Calculated properties

Formula & Symmetry & Case & Functional & Calculated min. direct gap [eV] & measured \\
\hline
BeTe & F-43m & +0.75% uniaxial strain along [001] & DFT-HSE06 & 4.477 & unstrained BeTe (F-43m): smallest direct gap = 4.2 eV \\
Cu₂Ba₂STeSe & Cm, #8 & (001)-plane biaxial strain: +2%, cell clamped out of plane & DFT (LDA) & 0.870 & - \\
KLaCs2I6 & R3 & on the lattice of KLaTl2I6 & PBEsol+D3(BJ) & 3.472 & - \\
InTlK₂I₄ & P2/m, #10 & - & r²SCAN+rVV10 & 2.875 & - \\
Ga₅ScN₆ & P3m1, #156 & at the lattice parameters of ScAl₅N₆ & DFT-HSE06 & 3.852 & - \\
PbK₂Se₂O₈ & R-3m, #166 & ε_biax = -0.8% in the (11-20) plane & TPSSh & 5.280 & - \\
Al₂Mg₂S₃Te₂ & P-3m1, #164 & ε_biax = -1.6% in the (0001) plane & DFT (LDA) & 2.739 & - \\
Al₄TeSeS₂ & R3m, #160 & pressurized to 4 GPa & GW (G0W0 from r²SCAN) & 2.537 & - \\
TiSc₄O₈ & C2/m, #12 & - & RS-DDH & 5.106 & - \\
AlGaIn₂P₄ & Pm, #6 & - & evGW0@r²SCAN & 1.969 & - \\
CdMgO₂ & R3m, #160 & ε_biax = +3.6% in the (0001) plane & DFT-HSE06 & 2.175 & - \\
Ti₄HfS₁₀ & C2/m, #12 & ε_biax = +0.8% in the (001) plane & PBEsol0 & 1.557 & - \\
Y₂Cs₂S₃Te & P3m1, #156 & (0001)-plane biaxial strain: -4.5%, cell clamped out of plane & DD-RSH-CAM & 2.416 & - \\
Al₃Ga₂N₅ & R3m, #160 & pressurized to 4 GPa & DFT-HSE06 & 4.351 & Al3Ga2N5 (alloy, P63mc): band gap = 5.0 eV (film, 10 K, band-edge photoluminescence peak) \\
Al₄P₂AsSb & R3m, #160 & - & r²SCAN0 & 2.367 & - \\
MgSnBr6 & R-3 & - & DFT-r2SCAN & 1.626 & - \\
InLiAg₂Br₂Cl₄ & P1, #1 & - & r²SCAN+D4 & 2.156 & - \\
CdZnMg₂Se₄ & Cm, #8 & (010)-plane biaxial strain: +3%, cell clamped out of plane & DFT (LDA) & 1.083 & - \\
SnPt₂Ti₂Si & P-4m2, #115 & at the lattice parameters of Ti₂Pt₂GeSi & DFT-HSE06 & 1.619 & - \\
CsLaHgBr6 & P312 & at 1 GPa & HSEsol & 3.178 & - \\
LiSO3F & C2/m & -1.5% biaxial strain in the (001) plane & rVV10 & 5.603 & - \\
GaYO₂S & P4mm, #99 & - & TM & 2.160 & - \\
ScRbS₂O₈ & P-3m1, #164 & - & DFT-HSE06 & 6.259 & - \\
RbCs₃Br₄ & Cmmm, #65 & under uniaxial strain of +3% in the [001] direction & DD-RSH-CAM & 7.552 & - \\